Computed values

According to r²SCAN, pyrochlore Sm2Sn2O7 has an average second-order on-site IFC of Sm atoms of 195 N/m, an average second-order on-site IFC of Sn atoms of 432 N/m and an average second-order on-site IFC of O atoms of 203 N/m. At the r²SCAN level, TbScO3 [Pnma] shows a square root of the per-axis mean-square displacement (MSD) of Tb at 298 K of 0.071 angstrom, a square root of the per-axis mean-square displacement (MSD) of Sc at 298 K of 0.062 angstrom and a square root of the per-axis mean-square displacement (MSD) of O at 298 K of 0.081 angstrom. At the r²SCAN+rVV10 level, ordered MgTe0.8S0.2 [No. 156] (at 300 kelvin) shows a 50% thermal conductivity accumulation frequency of 39 1/cm and a 90% thermal conductivity accumulation frequency of 84 1/cm. At the r²SCAN level, Cu2CdGeS4 [I-42m] shows an E_above_hull of 0.0 meV atom⁻¹, a cohesive energy of the solid of 3.59 eV/atom and a crystal density of 4.62 g/cm^3. As measured, Cu2CdGeS4 (orthorhombic, Pmn21) has a density of 4.6067 g/cm³ (X-ray density). According to r²SCAN and r²SCAN+rVV10, ordered Hg0.25Cd0.75Te [No. 215] (remark: signs depend on the cell's orientation) has a linear electrooptic coefficient r41 (ionic term) of -2.15 pm/V. According to r²SCAN+rVV10, α-GeSe [No. 62] has a dν/dP of the highest-wavenumber mode of -1.4 cm-1/GPa, a Grüneisen constant of the highest-frequency vibration of -0.16, a smallest Gruneisen parameter of phonon modes at 50 cm-1 and above of -0.68 and a bulk modulus of 26 GPa. In the lab, GeSe (Pnma) shows a bulk modulus of 37.9 GPa. According to r²SCAN, PdP3O9 [P-1] (at 600 K) has a cubic-to-harmonic force ratio in percent at classical thermal displacements of 19, a four-phonon share of heat-carrying phonon scattering in per cent of 33 and a wave-like tunneling share of κL in percent of 27. According to r²SCAN and HSE06, monoclinic Ba2CuSi2O7 (remark: has imaginary modes) has a frequency of the highest polar LO mode of 1048 1/cm. According to r²SCAN, BeSnAsP [No. 24] (at 300 kelvin) has a lattice contribution to the thermal conductivity of 25 W/m·K, a lattice thermal conductivity without isotope scattering of 27 W/m·K, a lattice thermal conductivity including grain-boundary scattering (100 nm grains) of 7.3 W/m·K, a thermal diffusivity of the lattice of 15 mm²/s, an isochoric heat capacity Cv of 1.67 MJ/(m³ K) and an anharmonic phonon linewidth as a percentage of phonon frequency (weighted by heat capacity) of 0.37. At the r²SCAN level, Zn2SiO4 [No. 121] shows a vibrational frequency with the highest IR intensity of 911 1/cm, an intensity of the strongest IR band of 1177 km/mol, a ΣI_IR of 3876 km/mol and a frequency of the highest polar LO mode of 1000 1/cm. At the r²SCAN level, MgAgAs-type LuPtSb shows an average second-order on-site IFC of Lu atoms of 156 N/m, an average second-order on-site IFC of Pt atoms of 127 N/m and an average second-order on-site IFC of Sb atoms of 144 N/m. According to r²SCAN+U, Ga2CrSbO8 [Cmmm] (at 300 K) has a lattice contribution to the thermal conductivity of 13 W/m·K, a lattice thermal conductivity without isotope scattering of 13 W/m·K, a lattice thermal conductivity including grain-boundary scattering (100 nm grains) of 8.6 W/m·K, a thermal diffusivity of the lattice of 4.3 mm²/s, an isochoric heat capacity Cv of 2.97 MJ/(m³ K) and an anharmonic phonon linewidth as a percentage of phonon frequency (weighted by heat capacity) of 2.1. At the r²SCAN level, Ca2Ta2O7 [No. 36] (remark: without LO-TO splitting) shows a highest optical phonon frequency at Γ of 877 1/cm. At the r²SCAN level, Sb2(PO4)3 [No. 148] (remark: may be too low, without LO-TO splitting) shows a highest lattice vibrational frequency of 1206 1/cm. According to r²SCAN, ordered LiNbSe0.5S1.5 [No. 156] (at 300 kelvin) has a lattice thermal conductivity κL in the a direction of 14 W/m·K, a κL along b of 14 W/m·K and a lattice part of the thermal conductivity along c of 1.3 W/m·K. At the r²SCAN+U and HSE06 level, CaVSi2O7 [No. 5] shows a static dielectric constant ε0 of 13.1.